[PET-OMat-S (machine-learned potential)] NaLaAg10 (No. 191): bulk modulus = 64 GPa
[SevenNet-l3i5 (machine-learned potential)] Mo2Ni3P (No. 194), -2.25% biaxial strain in the (10-10) plane: energy relative to the unstrained cell = 17.58 meV/atom, mean in-plane stress, positive in tension = -10.79 GPa
[hybrid DFT (HSE06)] TiSnS4, sheet, on the lattice of TiSnSe4: electron affinity = 6.12 eV
[hybrid DFT (HSE06)] Pb3Se2Te (No. 12), Immm order: calculated band gap = 0.86 eV
[DFT (PBE)] PtCu2 (No. 12): mean distance from the Cu site to its 12 nearest neighbours = 2.653 Å
[HSE06@PBE] ordered AgTa0.5Nb0.5O3 (No. 146), +4.5% biaxial strain in the (0001) plane, other dimensions held: calculated smallest direct gap = 3.688 eV
[MACE-MPA-0+D3(BJ) (machine-learned potential)] CdSn5O6 (No. 8): bulk modulus = 50 GPa
[DFT (r2SCAN)] B19 WIr: volume = 15.0 Å³/atom; vs measured: volume 14.78 Å³/atom (diffraction)